{"formula": "AlGaP2", "sg": "P3m1", "case": "1 GPa", "xc": "PBE", "volume [Å³/atom]": 21}
{"formula": "BrNV", "sg": "P-3m1", "xc": "PBE", "remark": "doubtful: it includes the strain energy of another functional's geometry", "formation energy [eV/atom]": -0.4}
{"formula": "TbTe", "sg": "P-6m2", "xc": "SevenNet-l3i5 (machine-learned potential)", "formation energy [eV/atom]": -1.3, "experimental value": "TbTe (Fm-3m): formation enthalpy = -340 kJ/mol (powder, 298 K, EMF of concentration cells)"}
{"formula": "Al4LaTi", "sg": "P6/mmm", "xc": "rev-vdW-DF2", "density of states within about 0.2 eV of the Fermi level [states/eV per atom]": 0.626}
{"formula": "CSi2", "sg": "P3m1", "xc": "BLYP", "volume [Å³/atom]": 14}
{"formula": "Ge6SiSn", "sg": "P3m1", "xc": "SevenNet-0 (machine-learned potential)", "volume [Å³/atom]": 25}
{"formula": "NiS", "sg": "P42/mmc", "xc": "PBE", "lowest optical phonon at the zone centre (negative if imaginary) [cm⁻¹]": 146.4}
{"formula": "Hf3Se8Ti", "case": "two-dimensional crystal, uniaxially strained in-plane by +1%, normal to a shortest lattice vector, remaining dimensions unchanged", "xc": "PBE", "mean distance to the nearest neighbour [Å]": 2.640, "height between the outermost atoms [Å]": 3.179, "shortest distance from Hf to its first shell of neighbours [Å]": 2.686, "longest distance from Hf to its first shell of neighbours [Å]": 2.694}